Computed values

Compound; Symmetry; System; Theory; Mean atomic volume [A^3/atom]; experimental value
intermetallic Pt7Al; Fm-3m; at p = 2 GPa; r²SCAN; 14.9; -
gold tin antimonide Au2SnSb; P4/mmm; -; PBEsol+D3(BJ); 21.7; -
C10H10Br2O2; Cc; at p = 2 GPa; r2SCAN+D3(BJ); 9.6; C10H10Br2O2 (Cc) at ambient pressure: volume 11.84 Å³/atom (295 K, diffraction)
thallium ytterbium fluoride TlYbF3; Pm-3m; -; r2SCAN+rVV10; 16.3; -
Cl3Si; R-3; -; PET-MAD-S 1.6+D3(BJ) (machine-learned potential); 28.6; -
intermetallic WFeIr2; P4/mmm; -; GGA-PBEsol; 13.4; -
TeAsCl; P3m1; -; HSE06+D3; 26.8; -
CGe4Si4Sn; Cm; +1.5% (100) biaxial strain; GFN1-xTB (tight binding); 21.1; -